Calculated properties

BaCaTi₂O₆ in #38 by RPBE → mean atomic volume 13 Å3/atom
RbCs<sub>3</sub>Cl<sub>4</sub> in Cmmm, #65 by DFT-PBE → mean atomic volume 36 Å3/atom
Bi<sub>2</sub>Mg<sub>2</sub>Sr in P-3m1, #164, uniaxial strain ε = -1.2% along [11-20] by PET-OMAD-S+D3(BJ) (machine-learned potential) → mean atomic volume 30 Å3/atom
α-AlNaO<sub>2</sub>, uniaxial strain ε = +0.5% along [1-100] by PBE+D3 → mean atomic volume 9 Å3/atom
Ni<sub>2</sub>Mn<sub>2</sub>N in Cmmm, #65 by DFT-PBEsol → mean atomic volume 10 Å3/atom
Bi2Pd in I4/mmm by PBE+D3(BJ) → mean atomic volume 24 Å3/atom; vs expt.: volume 24.46 Å³/atom (diffraction)
Fe4CuNi2 in R-3m by DFT-PBE → mean atomic volume 12 Å3/atom
Al<sub>4</sub>WTi in F222, #22 by EAM (force field) → mean atomic volume 17 Å3/atom